[revPBE+D3(BJ)] orthorhombic Ag3Sn, +2.25% uniaxial strain along [100], other dimensions held: electronic density of states near the Fermi level (within about 0.2 eV) = 0.283 states/eV per atom
[PBEsol] LiNiO2 (space group #12), +3% biaxial strain in the (100) plane: electronic density of states near the Fermi level (within about 0.2 eV) = 0.548 states/eV per atom, average band velocity magnitude at E_F = 1.613 10⁵ m/s, spin polarization near the Fermi level = 99.65 %, maximum site-projected spin moment = 0.739 Bohr magnetons, average in-plane stress (tensile positive) = 5.351 GPa
[LDA] CuSe (space group #216): electronic density of states near the Fermi level (within about 0.2 eV) = 0.754 states/eV per atom, average band velocity magnitude at E_F = 5.615 10⁵ m/s, Voigt–Reuss–Hill shear modulus = 11.53 GPa, polycrystalline Young's modulus (Hill) = 33.12 GPa, C11 = 94.55 GPa, C12 = 83.04 GPa
[PBEsol] CoPd (space group #123): electronic density of states near the Fermi level (within about 0.2 eV) = 1.220 states/eV per atom, average band velocity magnitude at E_F = 3.223 10⁵ m/s, spin polarization near the Fermi level = -75.93 %, maximum site-projected spin moment = 1.891 Bohr magnetons; vs measured: CoPd (alloy, Fm-3m): ordered moment = 2 μB (for Co, neutron diffuse scattering)
[SCAN] B20 NiSi (space group #198): electronic density of states near the Fermi level (within about 0.2 eV) = 0.306 states/eV per atom
[PBEsol+SOC] L12 Pd3Au: electronic density of states near the Fermi level (within about 0.2 eV) = 1.304 states/eV per atom, average band velocity magnitude at E_F = 2.921 10⁵ m/s
[PBE] fcc Fe (space group #225) (remark: not the ground state): electronic density of states near the Fermi level (within about 0.2 eV) = 1.474 states/eV per atom, average band velocity magnitude at E_F = 3.735 10⁵ m/s, spin polarization near the Fermi level = 15.21 %, maximum site-projected spin moment = 1.057 Bohr magnetons; vs measured: ordered moment = 0.7 μB (γ, for Fe, neutron diffraction)
[PBEsol] ordered Sn0.3Ge0.4Si0.3 (space group #8), -3% biaxial strain in the (001) plane, other dimensions held: electronic density of states near the Fermi level (within about 0.2 eV) = 0.119 states/eV per atom, strain energy per atom = 23.04 meV/atom, average in-plane stress (tensile positive) = -5.035 GPa